Computed values

Crystal & Space group & System & Theory & Remark & Result & experiment \\
\hline
Y2VAsO8 & I-4m2 & (100) surface, 7.1 Å film & r²SCAN & - & computed energy gap 3.74 eV & - \\
Mg$_{2}$LaAs$_{2}$ & P-3m1, No. 164 & - & PET-MAD-S 1.6 (machine-learned potential) & - & K$_{0}$ 60 GPa & - \\
Pt4PdAu & P4/mmm & neutral Pt-on-Pd antisite, 24-atom cell & r²SCAN & - & density of states within about 0.4 eV of the Fermi energy 1.245 states/eV per atom & - \\
magnesium metavanadate (MgV$_{2}$O$_{6}$) & C2/c, No. 15 & (001) facet, 8.1 Å film & r²SCAN & - & conduction band minimum below the vacuum level 5.45 eV & - \\
Sc$_{2}$GaSn$_{3}$ & I4$_{1}$/amd, No. 141 & (001) facet, 15.1 Å film & TM & - & density of states within about 0.2 eV of the Fermi energy 0.524 states/eV per atom & - \\
TaMo$_{4}$Se$_{10}$ & P1, No. 1 & sheet, 2 layers & MS1 & - & work function φ 5.52 eV & - \\
BaCoF$_{6}$ & R-3m, No. 166 & $\mathrm{Vac_{Ba}}^{0}$ defect, 32-atom cell & r²SCAN & - & mean radial displacement of the defect's first coordination shell (positive outward) 0.096 Å; maximum host-atom displacement Δr$_{max}$ 0.174 Å & - \\
InAl$_{3}$P$_{2}$As$_{2}$ & Cm, No. 8 & $\mathrm{O_{P}}$ defect (next to 3 Al and 1 In), 1 in 8 & r²SCAN & - & substitution energy -1.50 eV & - \\
SrPd$_{2}$AsP$_{3}$ & Imm2, No. 44 & - & r²SCAN & - & mean nearest-neighbour (NN) distance of arsenic for a coordination number of 4 2.401 Å & - \\
tetragonal zinc orthotitanate & - & $\mathrm{Co_{Zn}}$ defect (6-fold site), 1 in 8 & r2SCAN+rVV10 & - & substitution energy 0.83 eV & - \\
Ba4SeTe3 & Cmmm & - & PET-OMAD-S (machine-learned potential) & - & K$_{0}$ 32 GPa & - \\
Mg3V2O8 & Cmce & Fe substituting for Mg (site 2 of 2), 1 in 6 & DD-RSH-CAM & doubtful & computed largest spacing between adjacent energy levels near the Fermi level 4.123 eV & undoped Mg3V2O8 (Cmce): optical gap 3.85 eV (fundamental absorption boundary, optical absorption) \\
SrLa$_{2}$ & P-3m1, No. 164 & (10-11) facet, 18.6 Å film & vdW-DF-C09 & - & γ$_{surf}$ 0.95 J m⁻² & - \\
MnRhIrSi & F-43m, No. 216 & - & GGA-PBEsol & - & mean atomic volume 13.1 Å³/atom & - \\
aluminum antimonide (AlSb) & P4$_{2}$/mnm, No. 136 & (100) facet, 11.2 Å film & optPBE-vdW & - & computed energy gap 0.36 eV & bulk AlSb (F-43m): band gap 1.6 eV \\
CdSnSb$_{2}$ & - & (110) film, about 14 Å thick, with Bi for the outermost Sb & HSEsol & - & computed energy gap 0.57 eV & - \\